r2SCAN gives a (112̄0)-oriented surface of CdHg₂Zn₂S₅ [No. 160] (8.0 Å thin film) a surface energy of 0.3 J/m2.
evGW@r2SCAN gives a neutral vacancy on the bromine sublattice (site 2 of 2) in Cs₂AsBr₅ [No. 107] (simulation box of 32 atoms) a calculated widest gap near the Fermi level of 4.033 eV and a calculated gap between filled and empty levels of 4.033 eV.
r2SCAN predicts that a (0 0 1)-oriented surface of perovskite BaHfS₃ (13.8 Å thin film) has an ionization potential of 6.0 eV.
r2SCAN gives Ta5V5Ge6 [Amm2] a lattice constant a of 5.005 Å, a lattice constant b of 12.86 Å and a lattice constant c of 7.496 Å.
In the lab, bulk CdS (P63mc) shows a band gap of 2.42 eV. HSE06 predicts that a (112̄0)-oriented surface of CdS [No. 160] (6.2 Å thin film) has a calculated smallest direct gap of 2.916 eV.
HSE06 predicts that tellurium incorporated on the chlorine sublattice (next to 6 Cs) in Cs₃Ag₂Cl₃Br₂ [No. 69] (1 out of 9) has a net spin moment of the cell of 1 μB and a largest spin moment on one atom of 0.840 μB.
EV93 predicts that gold incorporated on the tungsten sublattice in WO₃ [No. 113] (doped with 12.5% gold) (remark: doubtful) has a net spin moment of the cell of 0.971 μB.
r2SCAN+rVV10 gives Ti₄TaRu₃Cu₂ [No. 160] a formation energy of -0.4 eV/atom.
HSE12s+SOC gives the (10-11) surface of RuPt2Al4 [R-3m] (10.8 Å film) a density of states within about 0.2 eV of the Fermi level of 0.322 states/eV per atom.
r2SCAN+rVV10 gives a 2D slab of Mn₂GeBr₆ [No. 12] (1 ML) a mean distance to the nearest neighbour of 2.698 Å, a height between the outermost atoms of 3.163 Å, a lattice constant a of 3.880 Å and a lattice constant b of 20.34 Å.
HSE12 predicts that the (100) surface of Y2Zn2Al [P4/mbm] (13.8 Å film) has a calculated band gap of 0.0 eV.
r2SCAN+D4 gives a (112̄0)-oriented surface of Cu₃Al [No. 156] (5.3 Å thin film) a surface energy of 1.8 J/m2.
PBEsol gives a (1 1 0)-oriented surface of Fe₂Co₂Ni [No. 107] (3.5 Å thin film) a magnetic moment of 2.0 μB/atom.
HSE06 predicts that Zr4Ta2C5 [C2/m] has a volume of 13 Å³/atom.
HSE06 predicts that arsenic incorporated on the phosphorus sublattice in SrPdP [No. 194] (1 out of 8) (remark: doubtful) has a density of states within about 0.4 eV of the Fermi level of 0.281 states/eV per atom.
r2SCAN+rVV10 gives the (010) surface of SrFeN2 [P21/c] (15.3 Å film) a density of states within about 0.2 eV of the Fermi level of 0.441 states/eV per atom.